Computed values

Formula & Symmetry & Case & Theory & V/N [A^3/atom] & observed \\
\hline
Hf4AlN3 & P63/mmc & - & PET-MAD-S 1.6 (machine-learned potential) & 13.6 & - \\
zirconium carbosulfide MAX phase & P63/mmc, hexagonal & +2.4% (11-20) biaxial strain & GGA-PBEsol & 15.5 & unstrained Zr2CS (P63/mmc): volume 15.12 Å³/atom (diffraction) \\
fluorite-type nickel disilicide & - & -1.5% (111) biaxial strain & GGA-PBE & 13.2 & unstrained NiSi2 (Fm-3m): volume 13.17 Å³/atom (diffraction) \\
G-phase Ti6Ni16Ge7 & - & - & GGA-PBE & 12.7 & - \\
B2 TaMo & - & - & GGA-PBE & 16.8 & - \\
Fe2Co3Ni3 & R-3m & - & EAM (force field) & 11.3 & - \\
wurtzite indium arsenide & P63mc, hexagonal & - & PET-MAD-S 1.6+D3(BJ) (machine-learned potential) & 28.0 & InAs (F-43m): volume 27.79 Å³/atom (diffraction) \\
fluorite hafnium oxide & - & - & WC & 10.7 & volume 11.15 Å³/atom (diffraction) \\
antiperovskite Ti3AlN & - & +0.75% (001) biaxial strain & GGA-PBE & 14.2 & - \\
ThCr2Si2-type BaZn2As2 & - & - & SevenNet-0 (machine-learned potential) & 23.6 & BaZn2As2 (Pnma): volume 23.19 Å³/atom (diffraction) \\
ordered In0.5Al0.5BN2 & P3m1, trigonal & - & optB88-vdW & 9.5 & - \\
In2Ga3AlSb6 & Pmm2 & - & GGA-PBE & 32.5 & - \\
gold(I) bromide & Fm-3m, cubic & - & r2SCAN meta-GGA & 24.0 & AuBr (I41/amd): volume 27.85 Å³/atom (diffraction) \\
InAl2Sb2As & P3m1 & - & PET-OMat-S (machine-learned potential) & 30.0 & - \\
TiNbGa2 & Pmmm, orthorhombic & - & SCAN & 15.8 & - \\
TiSiN2O & P21 & - & PET-OMat-S (machine-learned potential) & 14.2 & - \\
RuCo2NiSi8 & R3m, rhombohedral & - & MACE-MPA-0 (machine-learned potential) & 13.6 & - \\
ordered Sn0.5Ge0.5Se0.125Te0.875 & Cm, monoclinic & -1.5% (100) biaxial strain & PET-MAD-S 1.6 (machine-learned potential) & 30.3 & - \\
Ba2GeMoO6 & P4/mmm & - & GGA-PBE & 13.4 & - \\
PdNi2 & P-3m1, trigonal & - & GGA-PBEsol & 12.0 & - \\
WCrO6 & P4mm, tetragonal & - & PET-OMAD-S (machine-learned potential) & 13.2 & - \\
mercury telluride & F-43m, cubic & at 3 GPa & PET-OMat-S (machine-learned potential) & 34.3 & HgTe (F-43m) at ambient pressure: volume 33.70 Å³/atom (diffraction) \\
scandium niobate & Cmmm, orthorhombic & +1.2% (010) biaxial strain & MACE-MPA-0 (machine-learned potential) & 12.5 & - \\
Fe4CoPdNi2 & Amm2 & +3% biaxial strain in the (001) plane & GGA-PBEsol & 11.9 & - \\
Sr2HfSnO6 & P4/mmm, tetragonal & - & MACE-MPA-0 (machine-learned potential) & 14.0 & - \\
ordered Sn0.25Ge0.75 & P3m1, trigonal & ε_[0001] = -0.5%, uniaxial & GFN1-xTB (tight binding) & 26.2 & - \\
Cs2BaSnI6 & P4/m, tetragonal & - & GGA-PBEsol & 49.8 & - \\
Li2SbNbO6 & R3, rhombohedral & - & GGA-PBE & 10.7 & - \\
rock-salt ScN & Fm-3m & -2.4% uniaxial strain along [110] & PET-OMat-S (machine-learned potential) & 11.4 & unstrained ScN (Fm-3m): volume 11.46 Å³/atom (diffraction) \\
In5N2P2As & I-4m2, tetragonal & - & PET-OMAD-S (machine-learned potential) & 21.5 & - \\
hessite (silver telluride) & - & +1.5% (001) biaxial strain & PET-OMat-S (machine-learned potential) & 23.8 & unstrained Ag2Te (P21/c): volume 22.56 Å³/atom (297 K, diffraction) \\
PbCdSSe & Pmm2, orthorhombic & - & GGA-PBEsol & 31.1 & - \\